Q: What does LAK give for HfSiC2 (space group P3m1)?
A: The hole effective mass (harmonic mean over directions) is 1.036 m_0.

Q: What does PBEsol give for FeNi3B4 (space group Pm) (+5.4% shear strain between [010] and [001])?
A: The magnetic moment is 0.06 μ_B/atom.

Q: What does PET-OMat-S (machine-learned potential) give for tetragonal LaVO2S (space group P4/mmm)?
A: The elastic constant C44 is 23.67 GPa, the VRH Poisson's ratio is 0.310, the polycrystalline longitudinal sound velocity is 6.004 km s⁻¹, the transverse wave speed cT in a polycrystalline solid is 3.148 km s⁻¹ and the θD^el is 420.8 K.

Task: estimate the WC result for hexagonal CdCl2 (space group P63mc) (on the lattice of CdBr2).
Answer: calculated lowest direct bandgap 3.438 eV
Experiment gives unstrained CdCl2 (R-3m) a band gap of 6.4 eV (single crystal, near-normal-incidence reflectance).

Task: estimate the SevenNet-0 (machine-learned potential) result for trigonal Mg3SSe2 (space group P3m1).
Answer: elastic constant C44 14.19 GPa, VRH Poisson's ratio 0.339, polycrystalline longitudinal sound velocity 5.009 km s⁻¹, transverse wave speed cT in a polycrystalline solid 2.470 km s⁻¹ and θD^el 279.9 K

Task: estimate the r2SCAN result for Ga4Al2P5As (space group Pmm2).
Answer: ΔHf -0.58 eV/atom

Q: What does PBE give for WMoS3Se (space group Cm)?
A: The hole effective mass (harmonic mean over directions) is 0.783 m_0.

Task: estimate the PBEsol result for orthorhombic Ti3SiO4 (space group Imm2).
Answer: volume 10.2 Å3/atom

Q: What does PBEsol give for rhombohedral InAlPAs (space group R3m) (-2% biaxial strain in the (0001) plane)?
A: The lowest zone-center optical phonon frequency (negative if imaginary) is 63.50 cm-1.

Q: What does LDA give for monoclinic ordered Zr0.25Ti0.75Si (space group Pm) (at 2 GPa)?
A: The electronic density of states near the Fermi level (within about 0.2 eV) is 0.295 states/eV per atom.

Task: estimate the LDA result for orthorhombic AuLaSSe (space group Amm2) (at 1 GPa).
Answer: calculated E_gap 0.00 eV

Task: estimate the PET-OMat-S (machine-learned potential) result for trigonal SnSi5C6 (space group P3m1).
Answer: ΔHf 0.01 eV/atom

Q: What does PET-OMAD-S (machine-learned potential) give for trigonal ordered Si0.5Ge0.5 (space group P3m1) (at 3 GPa)?
A: The lowest zone-center optical phonon frequency (negative if imaginary) is 56.08 cm-1.

Q: What does PBE give for tetragonal Sr2ScNbO6 (space group P4/mmm)?
A: The ΔHf is -3.09 eV/atom.

Task: estimate the PBEsol result for willemite-II Si3N4 (+1% biaxial strain in the (001) plane).
Answer: E(ε) − E(0) 2.069 meV atom⁻¹ and direction-averaged in-plane stress σip (positive for tension) 3.583 GPa

Task: estimate the MACE-MPA-0+D3(BJ) (machine-learned potential) result for rhombohedral Sb2Te3 (space group R-3m) (-4.5% biaxial strain in the (0001) plane) (remark: without LO-TO splitting).
Answer: highest optical phonon frequency at Γ 184 cm-1
In experiments on unstrained Sb2Te3 (rhombohedral layered tetradymite type, R-3m), the highest zone-centre phonon is 165.3 cm⁻¹ (single crystal, 300 K, Raman spectroscopy).

Q: What does WC give for monoclinic Ag2PbO2 (space group C2/c) (-1% uniaxial strain along [100])?
A: The volume is 17.2 Å3/atom.
As measured, unstrained Ag2PbO2 (C2/c) has a volume of 17.30 Å³/atom (diffraction).

Task: estimate the HSE06@PBE result for hexagonal RbAlSiO4 (space group P63).
Answer: calculated E_gap 6.23 eV

Q: What does PBE give for tetragonal ordered Al0.5Ga0.5Sb (space group P-4m2)?
A: The hole effective mass (harmonic mean over directions) is 0.066 m_0.

Task: estimate the PBEsol result for triclinic Mg4SnGeSi2O12 (space group P1) (-1% biaxial strain in the (100) plane).
Answer: d_max from Si to its first coordination shell 1.671 Å and strain perpendicular to the (100) plane 1.077 %

Task: estimate the PBEsol result for tetragonal KLaHf2O6 (space group P4/mmm).
Answer: incompressibility 179 GPa

Q: What does PET-OMAD-S (machine-learned potential) give for monoclinic Zr6CN5 (space group C2/m)?
A: The lowest zone-center optical phonon frequency (negative if imaginary) is 162.1 cm-1.

Q: What does PBEsol give for monoclinic GeSiN2O (space group Cc) (+3% biaxial strain in the (010) plane) (remark: doubtful)?
A: The E(ε) − E(0) is 18.94 meV atom⁻¹.

Task: estimate the rSCAN result for tetragonal Li2VTe2 (space group P-4m2).
Answer: electronic density of states near the Fermi level (within about 0.2 eV) 0.336 states/eV per atom, spin polarization near the Fermi level 100 % and maximum local spin moment 2.649 μ_B

Task: estimate the PBEsol result for rhombohedral Mo3Ru3Co (space group R3m) (+1.5% biaxial strain in the (0001) plane).
Answer: volume 14.1 Å3/atom

Task: estimate the WC result for delta′-NbN (space group P63/mmc).
Answer: electronic density of states near the Fermi level (within about 0.2 eV) 0.206 states/eV per atom and average vF 4.565 10⁵ m/s

Q: What does PBEsol give for EuTe (space group Fm-3m) (-1% uniaxial strain along [111])?
A: The lattice parameter a is 6.366 Å, the crystal density is 7.199 g/cm3, the mean nearest-neighbour distance is 3.183 Å, the min. Eu–1NN distance is 3.183 Å, the d_max from Eu to its first coordination shell is 3.183 Å and the avg. transverse strain εT is 0.329 %.
Experiment gives unstrained EuTe (Fm-3m) a = 6.597 Å and a density of 6.461 g/cm³.

Task: estimate the LDA result for zinc-blende GaSb (space group F-43m).
Answer: volume 27.6 Å3/atom

Q: What does WC give for cubic Pt3Au (space group Pm-3m) (remark: without LO-TO splitting)?
A: The highest optical phonon frequency at Γ is 198 cm-1.

Q: What does PBE+D3(BJ) give for rhombohedral Al2B2N3P (space group R3m)?
A: The volume is 9.6 Å3/atom.

Task: estimate the MACE-MPA-0 (machine-learned potential) result for Ta3Nb3C4 (space group P3m1).
Answer: volume 12.9 Å3/atom

Task: estimate the PW91 result for orthorhombic AgCu3In2 (space group Amm2) (+2.4% biaxial strain in the (001) plane, other dimensions held).
Answer: electronic density of states near the Fermi level (within about 0.2 eV) 0.265 states/eV per atom